Calculated properties

According to MACE-MPA-0 (machine-learned potential), Au₃Cu₅Sb₈ (space group P3̄m1) (-2% biaxial strain parallel to (0001)) has a strain energy per atom of 5.883 meV per atom and an average in-plane normal stress (+ tensile, − compressive) of -2.116 GPa. According to LDA, CaSn3Se2S2 (space group P4/mmm) (-1% biaxial strain in the (001) plane) has a strain energy per atom of 2.565 meV per atom and an average in-plane normal stress (+ tensile, − compressive) of -1.745 GPa. According to GGA-PBE, BiGaO3 (space group I4/mcm) has a hole effective mass (harmonic mean over directions) of 1.574 m0. At the PET-OMAD-S (machine-learned potential) level, Li₂TaNbO₆ (space group P4/m) shows a mean atomic volume of 11.3 Å^3/atom. According to GGA-PBE, Pb₆SnS₇ (space group R3̄m) has an a-axis lattice constant of 4.232 Å, a c of 72.57 Å, a density of 7.021 g/cm3, a mean nearest-neighbor separation of 2.987 Å, a distance from lead to the closest atom in its first coordination shell of 2.999 Å and a maximum first-shell bond length around lead of 3.007 Å. At the HSE level, Hg₂ZnTe₃ (space group C2) shows a calculated direct band gap of 1.474 eV. According to rev-vdW-DF2, rock-salt PbSe (space group Fm3̄m) has a mean atomic volume of 30.4 Å^3/atom. Experimentally, it has a volume of 28.67 Å³/atom (298 K, diffraction). At the PBEsol+D3(BJ) level, Cu2ZnSnSSe3 (space group Cm) (+1% biaxial strain in the (001) plane) shows a strain energy per atom of 0.936 meV per atom and an average in-plane normal stress (+ tensile, − compressive) of 0.728 GPa. At the PET-OMat-S (machine-learned potential) level, potarite (PdHg) (space group P4/mmm) (+1.5% biaxial strain in the (001) plane) shows a mean atomic volume of 18.2 Å^3/atom. Experimentally, unstrained PdHg (P4/mmm) has a volume of 16.91 Å³/atom (diffraction). According to GGA-PBE, alpha-quartz GeO₂ (space group P3₂21) (-2% biaxial strain parallel to (101̄0)) has a me* of 0.42 m0. According to r2SCAN+D3(BJ)-ATM, TiSe₂O₆ (space group P2₁/c) ((100) biaxial strain, ε∥ = +3%, ε⊥ = 0) has a calculated direct band gap of 2.885 eV. According to PBE+U, KLaCrO4 (space group Cmme) has a largest single-site spin moment (m_max) of 2.100 μ_B. According to GGA-PBEsol, W₂CO (space group Cc) (external pressure of 6 GPa) has a density of states N(E) averaged over approximately EF ± 0.4 eV of 0.410 states/eV per atom. At the GGA-PBE level, HgCdSTe (space group R3m) shows an E_f of -0.35 eV atom⁻¹. According to GGA-PBE, Fe₇Ni (space group Im3̄m) (uniaxially strained by +3% along [110], zero transverse strain) has a mean nearest-neighbor separation of 2.467 Å, a distance from iron to the closest atom in its first coordination shell of 2.467 Å and a maximum first-shell bond length around iron of 2.516 Å. At the PET-OMAD-S (machine-learned potential) level, NaLiTaNbO6 (space group C2) (-1.5% uniaxial strain along [001]) shows a mean atomic volume of 12.8 Å^3/atom. At the PET-OMat-S (machine-learned potential) level, HfVSi₈C₁₀ (space group Cm) shows a mean atomic volume of 11.1 Å^3/atom. At the GGA-PBEsol level, ordered In₀.₅Al₀.₅N (space group R3̄m) shows a mean atomic volume of 10.4 Å^3/atom. At the GGA-PBE level, CsCl-type TiCo shows a density of states N(E) averaged over approximately EF ± 0.2 eV of 0.921 states/eV per atom, a Fermi velocity averaged over the Fermi surface of 3.427 10⁵ m/s, a near-EF spin polarization of 41.09 % and a largest single-site spin moment (m_max) of 0.943 μ_B. At the GGA-PBEsol level, TaWMoRu (space group F4̄3m) (remark: without LO-TO splitting) shows a highest optical phonon frequency at Γ of 234 cm⁻¹. At the LDA level, FeNi3B2 (space group Fmm2) (+3% uniaxial strain along [010], other dimensions held) (remark: not the ground state) shows a density of states N(E) averaged over approximately EF ± 0.2 eV of 0.837 states/eV per atom, a near-EF spin polarization of -27.18 % and a largest single-site spin moment (m_max) of 1.647 μ_B. According to GW (G0W0@PBEsol), CdGaS₂Cl (space group P2/m) has a calculated direct band gap of 1.670 eV. At the GGA-PBEsol level, Sr₂Sn₂O₅Te (space group I422) (external pressure of 2 GPa) shows a density of 6.383 g/cm3. At the GGA-PBEsol level, Ge3Si (space group P3m1) (+6.75% shear strain between [0001] and [11-20]) (remark: without LO-TO splitting) shows a highest optical phonon frequency at Γ of 397 cm⁻¹. At the HSE06@PBE level, SrCaSn₂O₆ (space group Fm3̄m) shows a calculated direct band gap of 3.316 eV. At the GGA-PBEsol level, CSi₇ (space group Cm) shows a density of 2.507 g/cm3, a mean nearest-neighbor separation of 2.137 Å, an a-axis lattice constant of 13.61 Å, a b lattice parameter of 3.629 Å, a c of 6.304 Å and a β (conventional cell) of 117.4 deg. At the MEAM (force field) level, MnFe₄ (space group I4/mmm) (remark: doubtful: it relaxed to a cell whose proportions differ from the given one's by over 8%) shows a mean atomic volume of 11.9 Å^3/atom. According to GGA-PBE, FeCoB₂ (space group Cc) has a net magnetic moment μ of 0.25 μ_B/atom. At the GFN1-xTB (tight binding) level, SnSi7 (space group P3m1) (+2.4% uniaxial strain along [0001]) shows a calculated Eg of 0.00 eV. At the optB86b-vdW level, B₆N₅P (space group R32) shows a hole effective mass (harmonic mean over directions) of 0.483 m0. At the PET-MAD-S 1.6 (machine-learned potential) level, In₃ScAl₂N₆ (space group P31m) shows an E_f of -0.86 eV atom⁻¹. According to PBE+D3(BJ), ordered ReS₁.₅Te₀.₅ (space group P3m1) has a density of states N(E) averaged over approximately EF ± 0.2 eV of 0.706 states/eV per atom, a near-EF spin polarization of 18.87 % and a largest single-site spin moment (m_max) of 0.405 μ_B.